InAl3N3As [Pm], at 4 GPa / LAK (remark: doubtful: the gap is so narrow that the bands may be crossed or inverted) / calculated smallest direct gap: 0.052 eV
rhombohedral Ba2BiO6Ta, +1% biaxial strain parallel to (10-10) / HISS (remark: doubtful: the cells may differ in a second way, such as a distortion that only some of them made, so their differences needn't come from the stated change) / calculated smallest direct gap: 4.071 eV; vs measured: Ba2BiO6Ta (R-3): band gap 3.2 eV (film, 40 nm, optical absorption)
PtS3Se3Sn2 [#156], uniaxially strained by +2.4% along [0001] / r2SCAN+D3(BJ) / calculated smallest direct gap: 1.425 eV
Ca2O7P2 [#12] / r2SCAN+rVV10 / calculated smallest direct gap: 6.154 eV